Calculated properties

When the Pb3Se2Te(010) surface (P2_1/m) (8.8 Å film) is calculated with hybrid DFT (HSE06), the calculated bandgap is 1.45 eV.
We ran DFT-PBE on scandium substituting for hafnium in hafnium carbide (I4/mmm) (under +0.5% of biaxial strain in the (001) plane, 6.25% Sc) and found that its density of electronic states g(E) within roughly 0.4 eV on either side of the Fermi level is 0.147 states/eV per atom.
We ran DFT (LDA) on the ordered InP0.5As0.5(11-20) surface (R3m) (4.2 Å film) and found that its electron affinity (EA) is 3.67 eV.
We ran LDA+U on W2CrMoO12 (Amm2) (remark: doubtful: the gap is so narrow that the bands may be inverted) and found that its average electron effective mass is 3.65 mₑ.
When Ga2Al3As3Sb2 (Cm) is calculated with DFT-PBE, the smallest interatomic separation is 2.480 Å.
We ran DFT (r2SCAN) on ZrTiWSi6 (P2) and found that its density of electronic states g(E) within roughly 0.4 eV on either side of the Fermi level is 0.263 states/eV per atom.
We ran DFT-PBE on the (11-20) surface of PdSe (P63/mmc) (3.8 Å film) and found that its work function is 4.66 eV.
We ran PBE+U on cuprite-type silver oxide (remark: doubtful) and found that its G_H is 1.98 GPa, its VRH-averaged elastic modulus E is 5.89 GPa, its C11 is 76.10 GPa, its C12 is 73.12 GPa, its C44 is 2.40 GPa and its Hill-averaged Poisson ratio is 0.487.
When HfTiSi2 (Pmn21) is calculated with vdW-DF-cx, the density of electronic states g(E) within roughly 0.2 eV on either side of the Fermi level is 0.264 states/eV per atom.
When D019 NbCo3 is calculated with WC (remark: doubtful: it includes the strain energy of another functional's geometry), the formation energy from the elements is -0.23 eV/atom. In experiments on NbCo3 (phase not stated), the formation enthalpy is -14.1 kcal/mol (298 K).
When Na6AsPSe8 (P-4) is calculated with revTPSS, the average electron effective mass is 0.45 mₑ.
We ran DFT-PBEsol on TiAuAg2 (P4/mmm) and found that its net magnetic moment μ is 0.25 μ_B/atom.
When the LuReNiAl(110) surface (F-43m) (8.9 Å film) is calculated with DFT-PBEsol, the average nearest-neighbour interatomic distance is 2.548 Å, the film thickness measured between the outermost atomic centers is 8.386 Å and the smallest interatomic separation is 2.425 Å.
We ran DFT-PBEsol on chalcopyrite copper gallium diselenide and found that its length of lattice vector a is 5.575 Å and its cell parameter along the c axis is 11.08 Å. Measurements on it find a = 5.618 Å.
We ran DFT-PBE on Ga2BAl3N6 (P31m) and found that its volume is 10.1 Å³ per atom.
When the (0001) surface of lonsdaleite (C) (P63/mmc) (6.2 Å film, hydrogen-capped) is calculated with PBE+D3(BJ), the ionization energy is 3.56 eV.
When the ordered Sn0.5Ge0.5(0001) surface (R-3m) (21.2 Å film, hydrogen-capped) is calculated with DFT (r2SCAN), the calculated bandgap is 0.18 eV.
When Sc3In2N5 (C2/m) is calculated with DFT-PBEsol, the minimum optical phonon frequency ω_min at the Γ point (imaginary modes negative) is 114.1 cm-1.
We ran revTPSS on ordered Ta0.5Nb0.5N (C2) (remark: doubtful) and found that its hole effective mass (harmonic mean over directions) is 0.807 mₑ.
We ran DFT-PBEsol on the wurtzite magnesium telluride(11-20) surface (13.7 Å film) and found that its surface energy γ is 0.34 J m⁻².
When the baddeleyite titanium dioxide(001) surface (4.9 Å film) is calculated with DFT (r2SCAN), the electron affinity (EA) is 4.64 eV. When TiO2 (rutile, P42/mnm) is measured, the electron affinity is 3.9 eV (approximate).
We ran DFT (r2SCAN) on ilmenite-type LiNbO3 (R-3) (remark: doubtful: it includes the strain energy of another functional's geometry) and found that its formation energy from the elements is -2.83 eV/atom. Measurements on LiNbO3 (hexagonal, R3c) find a formation enthalpy of -1365.2 kJ/mol (298 K).
We ran DFT-PBE on the Zr2TiN3(10-10) surface (P-3m1) (5.5 Å film) and found that its density of electronic states g(E) within roughly 0.2 eV on either side of the Fermi level is 0.579 states/eV per atom.
When BaCu2O2 (I41/amd) is calculated with PBE+U, the hole effective mass (harmonic mean over directions) is 0.998 mₑ.